{"formula": "K2CO3", "sg": "P63/mmc", "case": "+1.5% uniaxial strain along [0001]", "observed": "unstrained K2CO3 (P21/c): volume 15.71 Å³/atom (diffraction)", "xc": "SevenNet-0+D3(BJ) (machine-learned potential)", "atomic volume [A^3/atom]": 16.7}
{"formula": "tungsten disulphide (WS2)", "sg": "No. 194", "observed": "band gap 1.35 eV (indirect, bulk)", "xc": "HSE06 hybrid DFT", "calculated E_gap [eV]": 1.37}
{"formula": "YRu2RhSi2", "sg": "No. 65", "xc": "DFT-LDA", "remark": "doubtful: it includes the strain energy of another functional's geometry", "E_f [eV/atom]": -0.79}
{"formula": "MgPb2TeO6", "sg": "No. 225", "xc": "HSEsol", "calculated direct gap Eg,dir [eV]": 4.130}
{"formula": "ordered Ga0.25Al0.75N", "sg": "No. 8", "observed": "Ga0.25Al0.75N (alloy, wurtzite, P63mc): band gap 5.25 eV (film, 300 K, deep-UV photoluminescence)", "xc": "r2SCAN meta-GGA", "calculated direct gap Eg,dir [eV]": 4.090}
{"formula": "W2S3Se", "sg": "P3m1", "xc": "r2SCAN meta-GGA", "calculated E_gap [eV]": 0.98}
{"formula": "C15 ZrMo2", "sg": "No. 227", "case": "uniaxially strained by +1.6% along [110]", "observed": "unstrained ZrMo2 (Laves, Fd-3m): band gap 0 eV (a metal, no gap)", "xc": "DFT-LDA", "calculated E_gap [eV]": 0.00}
{"formula": "In2Ga", "sg": "No. 69", "case": "Fmm2 ordering", "xc": "SevenNet-0 (machine-learned potential)", "atomic volume [A^3/atom]": 25.0}
{"formula": "LaAs2FeO6", "sg": "No. 160", "xc": "DFT (PBE)", "magnetic moment [μB/atom]": 0.50}
{"formula": "Pt2GeSi", "sg": "Pmc21", "case": "-1% biaxial strain in the (001) plane", "xc": "DFT (PBEsol)", "distance from Ge to its farthest first-shell neighbor [Å]": 2.944, "out-of-plane strain normal to (001) [%]": 1.103}
{"formula": "aluminium phosphide (AlP)", "sg": "No. 205", "xc": "MACE-MPA-0 (machine-learned potential)", "atomic volume [A^3/atom]": 19.3}
{"formula": "boron arsenate (BAsO4)", "sg": "No. 82", "case": "with the lattice vectors of BPO4", "xc": "HSE06 hybrid DFT", "calculated direct gap Eg,dir [eV]": 6.698}
{"formula": "SnPbGe2", "sg": "No. 31", "xc": "r2SCAN meta-GGA", "distance from Pb to its farthest first-shell neighbor [Å]": 2.743}
{"formula": "trirutile-type nickel tantalate", "observed": "volume 11.33 Å³/atom (diffraction)", "xc": "MACE-MPA-0 (machine-learned potential)", "atomic volume [A^3/atom]": 11.7}
{"formula": "NiCoIn", "sg": "No. 194", "case": "with the lattice vectors of NiAuIn", "xc": "RPBE", "N(E) within ~0.2 eV of EF [states/eV per atom]": 1.624, "spin polarization near EF [%]": -66.46, "maximum spin magnetic moment on a single atom [Bohr magnetons]": 1.538}
{"formula": "Zr6FeTe2", "sg": "P-62m", "case": "+3% uniaxial strain along [1-100]", "xc": "DFT (PBEsol)", "atomic volume [A^3/atom]": 20.7}
{"formula": "CrTaNbC3", "sg": "No. 107", "xc": "DFT-LDA", "N(E) within ~0.2 eV of EF [states/eV per atom]": 0.521, "spin polarization near EF [%]": 23.75, "maximum spin magnetic moment on a single atom [Bohr magnetons]": 1.521}
{"formula": "ScCu2AlO4", "sg": "No. 164", "xc": "DFT-LDA", "remark": "doubtful", "CBM effective mass [m0]": 0.62}
{"formula": "Al6N5P", "sg": "No. 156", "xc": "PBE+D3", "N(E) within ~0.4 eV of EF [states/eV per atom]": 0.072}
{"formula": "GaAl2P3", "sg": "No. 44", "xc": "DFT (PBEsol)", "static k value": 11.2}
{"formula": "Ca2CrO4", "sg": "No. 139", "case": "ε_biax = +1.5% in the (001) plane", "xc": "DFT (PBE)", "N(E) within ~0.2 eV of EF [states/eV per atom]": 0.411, "spin polarization near EF [%]": 97.16, "maximum spin magnetic moment on a single atom [Bohr magnetons]": 1.820, "E_strain [meV/atom]": 4.440, "average in-plane stress (tensile positive) [GPa]": 3.874}
{"formula": "Sr3VCrO6", "sg": "No. 15", "xc": "r2SCAN meta-GGA", "maximum spin magnetic moment on a single atom [Bohr magnetons]": 2.770}
{"formula": "molybdenum (Mo)", "sg": "No. 229", "observed": "bulk modulus 261.2 GPa (bcc, polycrystal, 298 K)", "xc": "RPBE", "incompressibility [GPa]": 257}
{"formula": "TiNbGe4", "sg": "No. 22", "xc": "revPBE", "atomic volume [A^3/atom]": 16.9}
{"formula": "HfReS2Se2", "sg": "No. 156", "case": "with the lattice vectors of MoReS2Se2", "xc": "PBE+D3(BJ)", "N(E) within ~0.4 eV of EF [states/eV per atom]": 0.737}
{"formula": "YScIn2N4", "sg": "No. 8", "xc": "DFT (PBEsol)", "direction-averaged hole mass mh (harmonic mean) [m0]": 0.555}
{"formula": "MgZn3S2Se2", "sg": "No. 156", "xc": "DFT (PBEsol)", "calculated E_gap [eV]": 1.69}
{"formula": "ScB6N7", "sg": "No. 42", "xc": "r²SCAN+D3(BJ)", "atomic volume [A^3/atom]": 9.3}
{"formula": "In5Bi3", "sg": "I4/mcm", "case": "at 2 GPa", "observed": "In5Bi3 (I4/mcm) at ambient pressure: a = 8.544, c = 12.68 Å (X-ray powder diffraction)", "xc": "r2SCAN meta-GGA", "cell length a [Å]": 8.324, "length of lattice vector c [Å]": 12.82, "theoretical density [g/cc]": 8.983, "average nearest-neighbour interatomic distance [Å]": 3.165, "minimum first-shell coordination distance d_min of In [Å]": 3.144, "distance from In to its farthest first-shell neighbor [Å]": 3.839}
{"formula": "CsPbClBr2", "sg": "No. 123", "case": "uniaxially strained by -1.5% along [100]", "xc": "DFT (PBE)", "direction-averaged hole mass mh (harmonic mean) [m0]": 0.175, "E_strain [meV/atom]": 1.380, "uniaxial normal stress (compression negative) [GPa]": -0.707}
{"formula": "ordered Ir2Ge0.5Si0.5", "sg": "No. 187", "case": "external pressure of 6 GPa", "xc": "DFT (PBEsol)", "cell length a [Å]": 4.173, "length of lattice vector c [Å]": 5.425, "theoretical density [g/cc]": 17.65, "average nearest-neighbour interatomic distance [Å]": 2.496, "Ir-site bond distance averaged over the first neighbor shell [Å]": 2.696}
{"formula": "Fe3ZnC", "sg": "No. 221", "xc": "DFT-LDA", "atomic volume [A^3/atom]": 10.1}